| Formula | Space group | System | lab value | Theory | Remark | Maximum zone-center phonon frequency (no LO-TO splitting) [1/cm] |
|---|---|---|---|---|---|---|
| SnHfSi2O8 | Cmm2 | - | - | PET-OMAD-S (machine-learned potential) | without LO-TO splitting | 858 |
| HfZrPtS6 | P3m1 | under biaxial strain of +1.5% in the (0001) plane | - | rVV10 | without LO-TO splitting | 324 |
| Cd5Hg2S6Se | Imm2 | +1% axial strain in the [100] direction | - | r²SCAN | without LO-TO splitting | 283 |
| Z-phase TaCrN | - | - | - | r²SCAN | without LO-TO splitting | 588 |
| lead diselenide (PbSe2) | I4/mcm | - | - | r²SCAN | without LO-TO splitting | 270 |
| MgZn2Se3 | P63mc | - | - | GGA-PBEsol | without LO-TO splitting | 331 |
| C49 titanium disilicide | - | under biaxial strain of -2% in the (100) plane | - | GGA-PBEsol | without LO-TO splitting | 480 |
| LiGa3As2Te2 | P-4m2 | - | - | r²SCAN | without LO-TO splitting | 368 |
| VAg3 | Pm-3m | - | - | HSE | without LO-TO splitting | 181 |
| TaVSn | Imma | - | - | MACE-MPA-0 (machine-learned potential) | without LO-TO splitting | 317 |
| SrLaCu2Sb2 | P-3m1 | - | - | PET-MAD-S 1.6 (machine-learned potential) | without LO-TO splitting | 191 |
| AgAsSe | Pnma | - | - | GGA-PBEsol | without LO-TO splitting | 257 |
| B19 TiPt | Pmma | +1.5% axial strain in the [001] direction | - | MEAM (force field) | without LO-TO splitting | 303 |
| magnesium boron nitride (Mg3BN3) | P63/mmc | -1.5% axial strain in the [1-100] direction | - | GGA-PBEsol | without LO-TO splitting | 1814 |
| W2NbIr | Ama2 | - | - | PET-OMAD-S (machine-learned potential) | without LO-TO splitting | 287 |
| GaIn2AlN4 | Cmmm | - | - | GGA-PBEsol | without LO-TO splitting | 623 |
| ScBiSb2Se2Te4 | Pm | +1.5% biaxial strain in the (010) plane | - | rVV10 | without LO-TO splitting | 210 |
| CaMgZnAl | F-43m | - | - | DFT-LDA | without LO-TO splitting | 266 |
| Ta3Ru | P4/mmm | - | - | r²SCAN | without LO-TO splitting | 201 |
| B3 zinc oxide | - | ε = +2.4% along [001], all other strain components zero | ZnO (P63mc): highest zone-centre phonon = 552 cm⁻¹ (the silent B1 mode, at 10 K, by inelastic neutron scattering, on a single crystal) | r²SCAN | without LO-TO splitting | 379 |
| LaAg2GeSi | I4mm | - | - | GGA-PBEsol | without LO-TO splitting | 357 |
| Ti4Ni4In2BiSb | I-4 | -1.5% biaxial strain parallel to (001), zero out-of-plane strain | - | r²SCAN | without LO-TO splitting | 279 |
| TaW2Mo | F-43m | - | - | DFT-LDA | without LO-TO splitting | 232 |
| PtTe | R3m | - | PtTe (R-3m): highest zone-centre phonon = 185.1 cm⁻¹ (film, Raman) | r²SCAN | without LO-TO splitting | 193 |